First-principles data

Within DFT-PBE, BaU2Po6 in Immm is found to have a theoretical band gap of 0.00 eV.

Ag2InGaTe4 (silver indium gallium telluride) in I-4 was studied in r2SCAN+rVV10, where its theoretical band gap equals 0.68 eV. In the lab, AgGa0.5In0.5Te2 (alloy, I-42d) shows a band gap of 1.16 eV (film, 295 K, optical absorption edge).

Within hybrid DFT (HSE06), CuAuI4 (copper gold iodide) in C2/c is found to have a theoretical band gap of 1.20 eV.

Within DFT (r2SCAN), Ca3CoFe8O16 (calcium cobalt iron oxide) in R3m is found to have a theoretical band gap of 0.55 eV.

TiMoB3 in Cmcm was studied in DFT (r2SCAN), where its theoretical band gap equals 0.00 eV.

Within r2SCAN+rVV10, RbWMo2S3 (rubidium tungsten molybdenum sulfide) in Pm is found to have a theoretical band gap of 0.00 eV.

Zn2P2S6 in C2/m was studied in HSEsol, where its theoretical band gap equals 3.17 eV. In experiments on it, the optical gap is 3.3 eV (taking the gap as direct, at room temperature, from a Tauc plot of absorption, on a single crystal).

MgH(BH4) in P3m1 was studied in r2SCANh, where its theoretical band gap equals 5.68 eV.

Within DFT (r2SCAN), ScRh2Sb (scandium rhodium antimonide) in Fm-3m is found to have a theoretical band gap of 0.00 eV.

Within HSE06+D3, BaCaAg2Bi2 in P-3m1 is found to have a theoretical band gap of 0.09 eV.

BaHfSe2S in Pnma was studied in hybrid DFT (HSE06), where its theoretical band gap equals 1.42 eV.

Lu4Ni3O9 (lutetium nickel oxide) in P-1 was studied in DFT (r2SCAN), where its theoretical band gap equals 2.46 eV.